| formula | symmetry | measured | method | V/N [A^3/atom] |
|---|---|---|---|---|
| monoclinic Pt₃S₃Te₂Se | Cm | - | rVV10 | 23 |
| InCdTiCl6 | P312 | - | HSE | 30 |
| InGa2Al3P6 | R3 | - | GGA-PBEsol | 21 |
| tetragonal PtLa₂N₂ | I4/mmm | - | GGA-PBEsol | 17 |
| orthorhombic PbSi₃C₂Ge₂ | Fmm2 | - | r²SCAN | 17 |
| Co4Fe3Ni | P-6m2 | - | MEAM (force field) | 11 |
| monoclinic Cu₅Pd₇ | C2/m | - | MACE-MPA-0 (machine-learned potential) | 14 |
| rhombohedral Al₄CuNi₂ | R-3m | - | GGA-PBEsol | 13 |
| monoclinic GaAlSb₂O₈ | P2 | - | r²SCAN | 10 |
| orthorhombic MoTaS₂Se₂ | Pmc2₁ | - | rVV10 | 21 |
| orthorhombic ordered GaP₀.₆Sb₀.₄ | Imm2 | - | GGA-PBEsol | 23 |
| orthorhombic InScS₃ | Cmc2₁ | - | LDA | 22 |
| Nb4ZnC2P | Amm2 | - | MACE-MPA-0 (machine-learned potential) | 14 |
| triclinic MoTaTi₂C₃ | P-1 | - | PET-MAD-S 1.6 (machine-learned potential) | 12 |
| orthorhombic B₃AlNAs₃ | Amm2 | - | HSE | 13 |
| trigonal ordered Cs₀.₅Na₂.₅As | P3m1 | - | r²SCAN | 30 |
| orthorhombic GaLaSe₂ | Pmc2₁ | - | PET-OMat-S (machine-learned potential) | 25 |
| ScAgSe2 | P-3m1 | - | r²SCAN | 22 |
| NaCl-type strontia | - | volume = 17.18 Å³/atom (diffraction) | WC | 17 |
| La2NiCuO6 | R-3 | - | GGA-PBEsol | 11 |
| Ba2AuSb | Fm-3m | - | HSE | 35 |
| tetragonal Bi₂Sr₂KCs | P4mm | - | PET-OMat-S (machine-learned potential) | 49 |
| tetragonal Au₄Ni | I4/m | - | MACE-MPA-0 (machine-learned potential) | 17 |
| tetragonal Zn₂OSe | I-42d | - | GGA-PBEsol | 16 |